First-principles data

formula & space group & case & theory & remark & result & measured \\
\hline
Mg$_4$IrCu$_3$ & No. 123 & neutral copper vacancy (V$_{\mathrm{Cu}}$) (site 1 of 3), 32-atom simulation cell & PBEsol & - & near-Fermi-level density of states (DOS, window half-width ≈ 0.4 eV) 0.377 states/eV per atom & - \\
Hf3ZrIr4Ni4 & Cm & - & HSE06 & - & near-Fermi-level density of states (DOS, window half-width ≈ 0.4 eV) 0.523 states/eV per atom; E$_{mix}$ (ref. HfIrNi and ZrIrNi, both Cmcm) 0.161 meV per atom & - \\
Ti$_2$MoSi$_2$ & No. 127 & tungsten substituting for molybdenum (W$_{\mathrm{Mo}}$), 1 in every 6 substituted & PBEsol & - & near-Fermi-level density of states (DOS, window half-width ≈ 0.4 eV) 0.496 states/eV per atom & - \\
YPd$_2$Al & No. 194 & neutral aluminum-on-yttrium antisite defect (Al$_{\mathrm{Y}}$), 32-atom simulation cell & r2SCAN & - & near-Fermi-level density of states (DOS, window half-width ≈ 0.4 eV) 0.493 states/eV per atom & - \\
Y$_8$SiTe$_3$Se$_3$ & No. 166 & bromine substituting for selenium (Br$_{\mathrm{Se}}$), 1 in every 6 substituted & r2SCAN & - & near-Fermi-level density of states (DOS, window half-width ≈ 0.4 eV) 0.432 states/eV per atom & - \\
La$_2$RhIn$_8$ & No. 123 & silver substituting for indium (Ag$_{\mathrm{In}}$) (site 2 of 3), with 12.5% silver & PBEsol+SOC & doubtful: the average over energy may be far from the value at the Fermi level itself, and can even change the other way & near-Fermi-level density of states (DOS, window half-width ≈ 0.4 eV) 0.457 states/eV per atom & - \\
Ta$_2$WMo$_2$Si$_3$ & No. 15 & titanium substituting for tantalum (Ti$_{\mathrm{Ta}}$), 1 in every 8 substituted & r²SCAN+SOC & - & near-Fermi-level density of states (DOS, window half-width ≈ 0.4 eV) 0.473 states/eV per atom & - \\
Ag3Al5 & P2/m & - & HSE06 & - & near-Fermi-level density of states (DOS, window half-width ≈ 0.4 eV) 0.257 states/eV per atom & - \\
Pd12AgSn3 & P4/mmm & Bi substituting for Sn (site 1 of 2), 1 in 6 & r2SCAN & - & near-Fermi-level density of states (DOS, window half-width ≈ 0.4 eV) 0.624 states/eV per atom & - \\
tetragonal Fe2B & I4/mcm & - & HISS & - & near-Fermi-level density of states (DOS, window half-width ≈ 0.4 eV) 0.236 states/eV per atom; spin polarization around the Fermi energy -1.22 %; largest local spin magnetic moment μ$_{spin}$ 2.858 μB & ordered moment = 1.9 μB (tetragonal CuAl2-type, for Fe) \\
LaZnGa$_3$ & No. 2 & neutral lanthanum-on-zinc antisite defect (La$_{\mathrm{Zn}}$), 30-atom simulation cell & PBEsol & - & near-Fermi-level density of states (DOS, window half-width ≈ 0.4 eV) 0.350 states/eV per atom & - \\
CuAl$_7$ & No. 8 & lead substituting for aluminum (Pb$_{\mathrm{Al}}$) (next to 8 Al and 4 Cu), 1 in every 42 substituted & LDA & - & near-Fermi-level density of states (DOS, window half-width ≈ 0.4 eV) 0.348 states/eV per atom & - \\